rhombohedral Cd6 Pb1 S7 (No. 160) | DFT (PBE) | calculated minimum direct band gap 1.104 eV
monoclinic Al3 As2 Ga2 P3 (No. 8), under biaxial strain of -1.5% in the (100) plane | DFT (PBE) | calculated minimum direct band gap 1.743 eV
trigonal Ga3 In1 Se4 (No. 156) | optB88-vdW | calculated minimum direct band gap 0.457 eV
P2Se5 (Fdd2), +1.2% biaxial strain in the (100) plane | HSE06 hybrid DFT | calculated minimum direct band gap 1.327 eV
trigonal Ge3 Sn1 (No. 164), (0001) biaxial strain, ε_∥ = +1.6%, ε_⊥ = 0 | PBE0 (remark: doubtful: the step to a band edge, which was taken from another method's bands, may not hold here) | calculated minimum direct band gap 0.625 eV
orthorhombic Al3 La2 O9 Y1 (No. 65) | DFT-LDA | calculated minimum direct band gap 3.392 eV
Ge3Si3N8 (P-6), +1.5% biaxial strain in the (0001) plane | DFT (PBE) | calculated minimum direct band gap 2.961 eV
monoclinic Cl1 O3 Rb1 (No. 11), same cell size and shape as KO₃Cl | HSE06@PBE | calculated minimum direct band gap 7.160 eV
W2Se3S, sheet, +2.4% biaxial strain in its plane | HSE06@PBE | calculated minimum direct band gap 1.856 eV
LiAlAs2O7 (C2) | vdW-DF-C09 | calculated minimum direct band gap 2.884 eV
CdAs2 (I4122) | PBEsol+D3(BJ) | calculated minimum direct band gap 0.824 eV
KAs4O6I (P6/mmm), +1.5% biaxial strain in the (0001) plane | DFT (PBEsol) | calculated minimum direct band gap 2.591 eV
ScInN2 (R-3m), +1.5% uniaxial strain along [0001] | GW (G0W0 from PBE) | calculated minimum direct band gap 2.877 eV
Mn3O4 (Fdd2) | DFT (PBEsol) | calculated minimum direct band gap 0.708 eV
CuAu-ordered GaAlN₂ (No. 115) | GW (G0W0 from PBE) | calculated minimum direct band gap 4.310 eV
tetragonal Hf1 O3 Pb1 (No. 99) | rSCAN | calculated minimum direct band gap 3.063 eV; vs measured: Hf1 O3 Pb1 (perovskite, Pbam): band gap = 3.4 eV (optical measurement)
Ti2Si2N4SO (Cm) | DFT-LDA | calculated minimum direct band gap 2.009 eV
zinc-blende GaAs (F-43m), +4.5% shear strain between [110] and [001] | GW (G0W0 from PBE) | calculated minimum direct band gap 0.741 eV; vs measured: unstrained GaAs (F-43m): band gap = 1.43 eV (bulk)
tetragonal Ge1 Sc2 Se4 (No. 119) | DFT (PBE) | calculated minimum direct band gap 0.725 eV
Al5P3As2 (R3m), +2% uniaxial strain along [0001], other dimensions held | HSEsol | calculated minimum direct band gap 2.828 eV
Hf1 S2 Se6 Sn3, two-dimensional crystal, ε_biax = -1.5% in plane | PBE0@PBE | calculated minimum direct band gap 1.556 eV
orthorhombic In1 Nb1 O4 (No. 65) | PBEsol0 | calculated minimum direct band gap 4.282 eV
monoclinic Ge2 N4 Si1 (No. 6), uniaxial [010] strain of -1% | HSE06 hybrid DFT | calculated minimum direct band gap 4.776 eV
orthorhombic Ge1 O4 Si1 (No. 65), under biaxial strain of -0.8% in the (001) plane | GW (G0W0 from PBE) | calculated minimum direct band gap 5.182 eV